DFT results

According to r2SCAN, Ga at the Al position (Ga(Al)) in InAlAsSb (R3m) (1 in 7) has a lattice constant a of 4.344 Å, a lattice constant c of 21.20 Å, a mean distance from the doped site to its 4 nearest neighbours of 2.603 Å and a change in volume per atom of -0.112 %.

At the r2SCAN level, S at the C position (S(C)) in tetragonal yttrium dicarbide (3.12% S) shows a lattice constant a of 3.679 Å, a lattice constant c of 6.247 Å, a mean distance from the doped site to its nearest neighbour of 1.708 Å and a change in volume per atom of 1.185 %.

According to r2SCAN, P at the S position (P(S)) (next to 1 Ag, 1 Ga and 2 Zn) in AgZnGaS3 (Cm) (1 in 18) has a lattice constant a of 12.94 Å, a lattice constant b of 3.791 Å, a lattice constant c of 5.679 Å, a mean distance from the doped site to its 4 nearest neighbours of 2.309 Å and a change in volume per atom of 0.092 %.

At the r2SCAN level, Zn at the Si position (Zn(Si)) (site 1 of 2) in Nb2IrPdSi2 (Pmc21) (1 in 8) shows a lattice constant a of 3.780 Å, a lattice constant b of 7.387 Å, a lattice constant c of 6.429 Å, a mean distance from the doped site to its 9 nearest neighbours of 2.618 Å and a change in volume per atom of 0.371 %.

At the r2SCAN level, Ti3Al7 (C2/m) shows a lattice constant a of 14.48 Å, a lattice constant b of 3.897 Å, a lattice constant c of 5.630 Å, a density of 3.524 g/cm³, a mean distance to the nearest neighbour of 2.727 Å and a β of the conventional cell of 99.58 °.

According to HSE06, Sb at the Si position (Sb(Si)) in zinc metasilicate (Ibam) (1 in 8) has a lattice constant a of 9.349 Å, a lattice constant b of 10.72 Å, a lattice constant c of 5.646 Å, a mean distance from the doped site to its 4 nearest neighbours of 1.932 Å and a change in volume per atom of 0.980 %.

At the r2SCAN level, TaMoN (R3m) shows a lattice constant a of 2.933 Å, a lattice constant c of 15.29 Å, a density of 12.73 g/cm³, a mean distance to the nearest neighbour of 2.155 Å and a shortest distance between two atoms of 2.140 Å.

At the r2SCAN level, Bi at the Ti position (Bi(Ti)) in Hf2TiSiO8 (I-4m2) (1 in 4) shows a lattice constant a of 6.679 Å, a lattice constant c of 6.239 Å, a mean distance from the doped site to its 4 nearest neighbours of 2.082 Å and a change in volume per atom of 1.173 %.

According to r2SCAN, Y substituting for Au in Au3Cu (Pm-3m) (1 in 24) has a lattice constant a of 4.037 Å, a mean distance from the doped site to its 12 nearest neighbours of 2.907 Å and a change in volume per atom of 1.909 %.

At the HSE06 level, Rh at the Zr position (Rh(Zr)) in tetragonal zirconium oxide (1 in 16) shows a lattice constant a of 3.588 Å, a lattice constant c of 5.222 Å, a mean distance from the doped site to its 4 nearest neighbours of 1.969 Å and a change in volume per atom of 0.361 %.

At the r2SCAN level, Nb6C5N (P-31m) shows a lattice constant a of 5.356 Å and a lattice constant c of 5.366 Å.

Experiment gives BaMoO4 (I41/a) a = 5.585, c = 12.829 Å (powder XRD) and a density of 4.975 g/cm³ (scheelite). At the HSE06 level, scheelite-type barium molybdate shows a lattice constant a of 5.621 Å, a lattice constant c of 12.81 Å, a density of 4.880 g/cm³, a mean distance to the nearest neighbour of 1.927 Å and a shortest distance between two atoms of 1.759 Å.

At the r2SCAN+rVV10 level, Zn substituting for Ge in hexagonal GeSb4Te7 (P-3m1) (1 in 4) shows a lattice constant a of 4.264 Å, a lattice constant c of 24.05 Å, a mean distance from the doped site to its 6 nearest neighbours of 2.905 Å and a change in volume per atom of -0.489 %.

At the r2SCAN level, Zr6CoIn2 (P-62m) shows a lattice constant a of 8.096 Å and a lattice constant c of 3.411 Å.

According to r2SCAN, SrCuCrS3 (P21/m) has a lattice constant a of 7.566 Å, a lattice constant b of 3.744 Å and a lattice constant c of 8.468 Å.

According to r2SCAN, Ge at the Sb position (Ge(Sb)) (site 1 of 3) in Ga4AlSb5 (I-4m2) (1 in 15) has a lattice constant a of 4.320 Å, a lattice constant c of 30.58 Å, a mean distance from the doped site to its 4 nearest neighbours of 2.470 Å and a change in volume per atom of -1.508 %.

According to r2SCAN, La2RuPd (Fm-3m) has a lattice constant a of 7.210 Å.

At the r2SCAN level, Te at the P position (Te(P)) in Sr4PSe2 (Cmcm) (1 in 6) shows a lattice constant a of 4.377 Å, a lattice constant b of 14.39 Å, a lattice constant c of 14.76 Å, a mean distance from the doped site to its 6 nearest neighbours of 3.361 Å and a change in volume per atom of 1.366 %.

According to r2SCAN, Mo at the Nb position (Mo(Nb)) (next to 9 Nb and 5 Ta) in Ta2Nb5 (C2/m) (1 in 20) has a lattice constant a of 9.868 Å, a lattice constant b of 4.672 Å, a lattice constant c of 5.470 Å, a mean distance from the doped site to its 14 nearest neighbours of 3.028 Å and a change in volume per atom of -0.537 %.

According to r2SCAN, Hg at the Al position (Hg(Al)) in MoSi2-type Au2Al (I4/mmm) (1 in 9) has a lattice constant a of 3.356 Å, a lattice constant c of 8.905 Å, a mean distance from the doped site to its 14 nearest neighbours of 3.019 Å and a change in volume per atom of 2.074 %.

According to PBEsol, Pb at the Ga position (Pb(Ga)) in B2 CoGa (Pm-3m) (1 in 16) has a lattice constant a of 2.867 Å, a mean distance from the doped site to its 8 nearest neighbours of 2.559 Å and a change in volume per atom of 2.916 %.

At the r2SCAN level, Cd substituting for Ag in SrMg4AgZn2 (R-3m) (1 in 4) shows a lattice constant a of 4.668 Å, a lattice constant c of 29.42 Å, a mean distance from the doped site to its 8 nearest neighbours of 2.884 Å and a change in volume per atom of 0.716 %.

In the lab, UNI (P4/nmm) shows a = 3.99, c = 9.206 Å (PbFCl type). At the rVV10 level, UNI (P4/nmm) shows a lattice constant a of 3.947 Å, a lattice constant c of 9.428 Å, a density of 8.569 g/cm³, a mean distance to the nearest neighbour of 2.669 Å and a mean spacing of the layers of 9.428 Å.

At the r2SCAN level, Ge at the B position (Ge(B)) (next to 4 As) in B4PAs2Sb (R3m) (1 in 16) shows a lattice constant a of 3.471 Å, a lattice constant c of 33.94 Å, a mean distance from the doped site to its 4 nearest neighbours of 2.331 Å and a change in volume per atom of 3.529 %.

According to r2SCAN, V substituting for Cd in stannite Cu2CdSnS4 (I-42m) (1 in 4) has a lattice constant a of 5.606 Å, a lattice constant c of 10.69 Å, a mean distance from the doped site to its 4 nearest neighbours of 2.204 Å and a change in volume per atom of -0.953 %.

At the r2SCAN level, F at the O position (F(O)) (4-fold site) in T′-type La326 (1 in 18) shows a lattice constant a of 3.956 Å, a lattice constant c of 19.38 Å, a mean distance from the doped site to its 4 nearest neighbours of 2.477 Å and a change in volume per atom of 0.357 %.

According to r2SCAN+rVV10, Se at the Te position (Se(Te)) (6-fold site) in Sn2Sb2STe4 (P-3m1) (1 in 16) has a lattice constant a of 4.279 Å, a lattice constant c of 17.27 Å, a mean distance from the doped site to its 6 nearest neighbours of 3.052 Å and a change in volume per atom of -0.622 %.

At the PBEsol level, a (101) film of Mg2PdSn2 (about 9 Å thick (on the ordered crystal's own axes)) shows a lattice constant a of 4.655 Å, a lattice constant b of 20.13 Å, a mean distance to the nearest neighbour of 2.699 Å and a height between the outermost atoms of 7.733 Å.

According to PBEsol, VNiGa (P-6m2) has a lattice constant a of 4.060 Å and a lattice constant c of 2.613 Å.

According to r2SCAN, Mg4IrPdGe2 (P-6m2) has a lattice constant a of 4.325 Å and a lattice constant c of 8.640 Å.

At the r2SCAN level, As substituting for Se (next to 1 Hg and 3 Zn) in HgZn3Se2Te2 (R3m) (25% As) shows a lattice constant a of 4.180 Å, a lattice constant c of 42.67 Å, a mean distance from the doped site to its 4 nearest neighbours of 2.491 Å and a change in volume per atom of -1.179 %.

According to r2SCAN, Sn at the Ga position (Sn(Ga)) (next to 6 Mg and 3 Sc) in MgScGa (P31m) (1 in 9) has a lattice constant a of 7.023 Å, a lattice constant c of 4.265 Å, a mean distance from the doped site to its 9 nearest neighbours of 2.907 Å and a change in volume per atom of 1.792 %.